{"compound": "ordered GaSe0.5S0.5", "system": "two-dimensional structure", "method": "PBEsol", "remark": "without LO-TO splitting", "highest zone-center phonon frequency [cm-1]": 346}
{"compound": "MnN2O6", "space_group": "Pa-3", "system": "+1% uniaxial strain along [111]", "method": "PBEsol", "lattice constant a [Å]": 7.653, "density [g/cm³]": 2.652, "mean distance to the nearest neighbour [Å]": 1.361, "shortest distance from N to its first shell of neighbours [Å]": 1.259, "longest distance from N to its first shell of neighbours [Å]": 1.260, "mean transverse strain [%]": -0.315, "experimental value": "unstrained MnN2O6 (phase not stated): density 2.2 g/cm³; unstrained MnN2O6 (Pa-3): a = 7.527 Å (diffraction)"}
{"compound": "HfTi3O8", "space_group": "Immm", "method": "HSE06", "calculated band gap [eV]": 3.49}
{"compound": "phase III KNO3", "system": "+1% uniaxial strain along [1-100]", "method": "LDA", "remark": "doubtful: it relaxed to a cell whose proportions differ from the given one's by over 8%", "calculated smallest direct gap [eV]": 2.700}
{"compound": "In2AlAs3", "space_group": "C2221", "method": "PBEsol", "mean electron effective mass [m_e]": 0.03}
{"compound": "ScAlO3", "space_group": "C2/m", "system": "+1.5% biaxial strain in the (001) plane, other dimensions held", "method": "LDA", "energy relative to the unstrained cell [meV/atom]": 6.116, "mean in-plane stress, positive in tension [GPa]": 6.738}
{"compound": "TiBiFe2O6", "space_group": "R3", "method": "SCAN", "remark": "not the ground state; doubtful: it includes the strain energy of another functional's geometry", "formation energy [eV/atom]": -1.96}
{"compound": "ordered Mg0.625Cd0.375S", "space_group": "P-42m", "method": "TPSS", "remark": "doubtful: it includes the strain energy of another functional's geometry", "energy relative to the P-4 order [meV/atom]": 0.903}
{"compound": "SbFeO2F2", "space_group": "C2/c", "system": "+2% biaxial strain in the (100) plane, other dimensions held", "method": "LDA", "remark": "doubtful: the k-points may have missed a band edge, or a crossing of bands", "hole mass (harmonic mean over directions) [m_e]": 1.346}
{"compound": "RuRhCo2", "space_group": "Cmmm", "system": "-0.8% biaxial strain in the (001) plane", "method": "PBEsol", "net magnetic moment [μB/atom]": 0.47}
{"compound": "CdHgBr2I2", "space_group": "P-4m2", "system": "-3% biaxial strain in the (001) plane", "method": "HSE06@PBE", "calculated smallest direct gap [eV]": 2.105}
{"compound": "LuCoFeO4", "space_group": "R3m", "method": "r2SCAN", "net magnetic moment [μB/atom]": 1.14}